compound  space group  case  theory  computed smallest direct gap [eV]  observed
rhombohedral KNbO3  -  -0.75% isotropic strain within the (0001) plane  GW (G0W0 from PBE)  4.227  -
CaF2  Fm-3m, No. 225  -  GW (G0W0 from PBEsol)  10.95  smallest direct gap 11.7 eV (fluorite, single crystal, Γ15-Γ1 interband transition, above exciton peak, reflection spectra)
zinc-blende GaP  F-43m  +1% biaxial strain in the (001) plane  GW (G0W0 from PBEsol)  2.571  unstrained GaP (F-43m): smallest direct gap 2.74 eV (gap at the Γ point)
ordered Mg0.5Zn0.5O  R-3m, No. 166  +4.5% isotropic strain within the (0001) plane  DFT-LDA  2.693  Mg0.5Zn0.5O (alloy, P63mc): band gap 4.5 eV (film)